First-principles data

TaNb3As2Sb2 [Pmm2] by r²SCAN → formation energy -0.4 eV/atom
cubic Cd$_{3}$Se$_{4}$Zn [P-43m] by PBEsol+D3 → formation energy -0.6 eV/atom
tetragonal AgAs$_{2}$CoSr [P4/nmm] by PET-OMat-S (machine-learned potential) → formation energy -0.5 eV/atom
orthorhombic Si$_{8}$TaTi$_{2}$Zr [Pmm2] by PBEsol → formation energy -0.6 eV/atom
monoclinic potassium hexafluorohafnate [C2/c] by SevenNet-l3i5 (machine-learned potential) → formation energy -3.5 eV/atom
1T-platinum ditelluride by PBEsol (remark: doubtful: it includes the strain energy of another functional's geometry) → formation energy -0.3 eV/atom; vs expt.: formation enthalpy = -81 kJ/mol, or -0.28 eV/atom (powder, 298.15 K, calorimetry)
wurtzite copper hydride by PBEsol → formation energy 0.1 eV/atom; vs expt.: formation enthalpy = 5.1 kcal/mol (298 K)
orthorhombic PdPtSi$_{2}$ [Pmc2$_{1}$] by r²SCAN (remark: doubtful: it includes the strain energy of another functional's geometry) → formation energy -0.6 eV/atom
orthorhombic GeNi$_{2}$Si [Pmn2$_{1}$] by PBE → formation energy -0.4 eV/atom
rhombohedral Sc$_{2}$SeTe$_{2}$ [R-3m] by LDA (remark: doubtful: it includes the strain energy of another functional's geometry) → formation energy -1.4 eV/atom
trigonal CdSeTe$_{2}$Zn$_{2}$ [P3m1] by PBE+D3 (remark: doubtful: it includes the strain energy of another functional's geometry) → formation energy -0.5 eV/atom
monoclinic NbO$_{8}$Sc$_{2}$Ta [P2] by PBEsol → formation energy -3.2 eV/atom
rhombohedral GeMg$_{5}$ [R32] by PBEsol (remark: doubtful: it includes the strain energy of another functional's geometry) → formation energy 0.0 eV/atom
monoclinic HfS$_{4}$V [P2/m] by PBE (remark: doubtful: it includes the strain energy of another functional's geometry) → formation energy -1.2 eV/atom
trigonal GeS$_{6}$SrTe [P312] by PBE → formation energy -0.4 eV/atom
rhombohedral magnesium metastannate [R32] by PBEsol → formation energy -2.2 eV/atom
Hf3SnSe3S5 [Cm] by LDA (remark: doubtful: it includes the strain energy of another functional's geometry) → formation energy -1.2 eV/atom
Pt2GeSi [Pmn21] by rSCAN (remark: doubtful: it includes the strain energy of another functional's geometry) → formation energy -0.5 eV/atom
monoclinic CaO$_{6}$PbSnSr [Cm] by PBE → formation energy -2.0 eV/atom
trigonal SSeSn [P3m1] by LDA+SOC (remark: doubtful: it includes the strain energy of another functional's geometry) → formation energy -0.4 eV/atom
ZrVB4 [Immm] by r²SCAN (remark: doubtful: it includes the strain energy of another functional's geometry) → formation energy -0.8 eV/atom
CaAg3 [Pm-3m] by r²SCAN → formation energy -0.1 eV/atom
orthorhombic K$_{2}$SnTe$_{3}$ [Cmce] by MACE-MPA-0 (machine-learned potential) → formation energy -0.7 eV/atom
tetragonal AlAs$_{2}$Ga$_{2}$P [I-4m2] by PW91 (remark: doubtful: it includes the strain energy of another functional's geometry) → formation energy -0.4 eV/atom